Computed values

We ran DFT-LDA on AlBNAs in P-6m2 and found that its volume per atom is 14.8 Å³/atom.
We ran GGA-PBE on HgZnTe2 in P-4m2 (-2.25% uniaxial strain along [110]) and found that its volume per atom is 32.6 Å³/atom.
When Hg₆ZnSeTe₆ in R3m ((0001) biaxial strain, ε = +1%) is calculated with Stillinger-Weber (force field), the volume per atom is 32.4 Å³/atom.
When WC-type niobium nitride in P-6m2 is calculated with SevenNet-0 (machine-learned potential), the volume per atom is 11.1 Å³/atom. As measured, it has a volume of 10.44 Å³/atom (diffraction).
When ordered MgS₀.₇₅Te₀.₂₅ in Pm (+0.75% strain applied along the [010] axis) is calculated with GGA-PBEsol, the volume per atom is 24.8 Å³/atom.
When V₆PtPd in P4/mmm ((001) biaxial strain, ε = +1%) is calculated with MACE-MPA-0 (machine-learned potential), the volume per atom is 13.9 Å³/atom.
When Cd₂MnS₃ in Imm2 is calculated with GGA-PBEsol, the volume per atom is 23.3 Å³/atom.
When GeSi₂O₆ in C222 ((001) biaxial strain, ε = -1.5%) is calculated with DFT-LDA, the volume per atom is 13.9 Å³/atom.
When defect chalcopyrite HgAl2Se4 in I-4 (+3% biaxial strain in the (110) plane) is calculated with GGA-PBEsol, the volume per atom is 26.4 Å³/atom. When unstrained HgAl2Se4 (I-4) is measured, the volume is 24.99 Å³/atom (diffraction).
When ordered Al₀.₇₅In₀.₂₅P₀.₅As₀.₅ in Fmm2 is calculated with PET-OMAD-S (machine-learned potential), the volume per atom is 22.8 Å³/atom.
We ran GFN1-xTB (tight binding) on PbGe₅C₂ in P3m1 (under 1.5 GPa) and found that its volume per atom is 18.7 Å³/atom.
When Hf2Ti2VN5 in I4/mmm is calculated with PET-OMat-S (machine-learned potential), the volume per atom is 10.5 Å³/atom.
We ran GGA-PBEsol on CsCl-type RuSi in Pm-3m and found that its volume per atom is 12.3 Å³/atom.
We ran PET-OMat-S (machine-learned potential) on tetragonal perovskite lead titanate (+1.6% strain applied along the [001] axis) and found that its volume per atom is 14.2 Å³/atom. When unstrained PbTiO3 (P4mm) is measured, the volume is 12.63 Å³/atom (diffraction).
We ran SevenNet-0 (machine-learned potential) on ilmenite-type manganese metagermanate and found that its volume per atom is 10.9 Å³/atom. In the lab, MnGeO3 (Pbca) shows a volume of 12.07 Å³/atom (diffraction).
When Zr₃Ta₃C₄ in P-3m1 (under 5 GPa) is calculated with GGA-PBEsol, the volume per atom is 13.8 Å³/atom.